DFT results

With HSE06+D3(BJ), we obtain for Sb_S (site 1 of 4) in Hf2ZrNbS8 in P-3m1 (site fraction 1/24) an electronic DOS in a window of about ±0.4 eV centered on the Fermi energy of 0.212 states/eV per atom.

With HISS, we obtain for the (100) surface of V5W2Cr in I4/mmm (8.5 Å film) an E_vac − E_F of 4.99 eV.

With BEEF-vdW, we obtain for the (001) face of K2IrO4 in C2/m (film thickness 11.6 Å) a magnetic moment per atom of 0.14 μB/atom.

Calculations on neutral V_Hf (7-fold site) in Hf2BN in Cmcm (32 atoms/cell) with DFT (r2SCAN) yield an electronic DOS in a window of about ±0.4 eV centered on the Fermi energy of 0.272 states/eV per atom.

With TM, we obtain for neutral Li_Si in Li2BaSiTe4 in I-42m (pure-element reservoirs, 32-atom supercell) (remark: doubtful: it includes the strain energy of another functional's geometry) an energy of formation of 1.77 eV.

With DFT-PBEsol, we obtain for the (100) surface of MgYSn2 in I4/mmm (4.5 Å film) an E_vac − E_F of 3.29 eV.

With DFT (r2SCAN), we obtain for Mg2AuSn in P4/mmm a lattice constant a of 3.259 angstrom, a unit-cell edge length c of 7.784 angstrom, a ρ_calc of 7.317 g/cm3, an average nearest-neighbor distance of 2.917 angstrom and a minimum distance between any two atoms of 2.807 angstrom.

With r2SCAN+D3(BJ), we obtain for the (001) face of MgB2C2 in Pnnm (film thickness 5.5 Å) an ionization potential of 5.25 eV.

With hybrid DFT (HSE06), we obtain for neutral V_O (site 7 of 8) in ZrTiGe2O8 in Cm (36 atoms/cell) a theoretical largest energy gap near the Fermi level of 3.154 eV and a theoretical gap between the highest occupied and lowest unoccupied levels of 3.154 eV.

Calculations on the (101) face of BaMgAu in P4/nmm (film thickness 15.9 Å) with r2SCAN+SOC yield an E_vac − E_F of 3.32 eV.

Calculations on GeTiSe3 in R-3 with DFT (LDA) yield an electronic DOS in a window of about ±0.2 eV centered on the Fermi energy of 0.618 states/eV per atom and a maximum site-projected spin moment of 0.001 μB.

Calculations on neutral V_O (site 1 of 3) in Mn4SnO8 in C2/m (pure-element reservoirs, 26-atom supercell) with DFT (LDA) (remark: not the ground state; doubtful: it includes the strain energy of another functional's geometry) yield an energy of formation of 3.76 eV.

With AM05, we obtain for Hf2Zr3TiFeSe2 in Cm (remark: doubtful: it includes the strain energy of another functional's geometry) a formation energy per atom of -0.67 eV atom⁻¹.

Calculations on ZrTiNi2Ge2 in P-4m2 with DFT-PBEsol yield a V/N of 15.5 Å³/atom.

With AM05, we obtain for Ir_Ni in L12 Ni3Sn (Ir doping level: 16.7%) an electronic DOS in a window of about ±0.4 eV centered on the Fermi energy of 1.030 states/eV per atom.

When bulk SiBiTe3 (R-3) is measured, the band gap is 0.25 eV (infrared absorption edge). With sX-LDA, we obtain for a sheet of SiBiTe3 in R-3 (layer count 3) a theoretical minimum direct band gap of 1.317 eV.

With DFT (LDA), we obtain for Y_Sc (5-fold site) in Sc2Zn2O5 in R3m (site fraction 1/8) (remark: doubtful: it includes the strain energy of another functional's geometry) a substitutional energy of 1.16 eV.

With r2SCAN+SOC, we obtain for Hf8C4N in R-3m a theoretical bandgap of 0.00 eV.

Calculations on neutral V_Sn in SnPtSe4 in P-3m1 (24 atoms/cell) with rev-vdW-DF2 yield an average displacement of first-nearest-neighbor atoms away from the defect site of -0.176 angstrom and a largest atomic shift in the host crystal of 1.144 angstrom.

Calculations on a (010) film of FeCo5 (about 10 Å thick) with hybrid DFT (HSE06) yield a theoretical bandgap of 0.00 eV.

Calculations on CuGaSn3O8 in Cm with DFT (r2SCAN) yield an electronic DOS in a window of about ±0.4 eV centered on the Fermi energy of 0.376 states/eV per atom.

With DFT (r2SCAN), we obtain for the (010) face of Ta5Pd in Cmmm (film thickness 20.2 Å) a theoretical bandgap of 0.00 eV.

Calculations on the (001) face of Ta2Pt4Ni3 in C2/m (film thickness 15.1 Å) with HISS yield an electronic DOS in a window of about ±0.2 eV centered on the Fermi energy of 0.427 states/eV per atom.

Calculations on In substituting for Sn in SnSi2As4 in P-42m (1 in 4) with DFT-PBEsol yield a substitutional energy of 0.16 eV.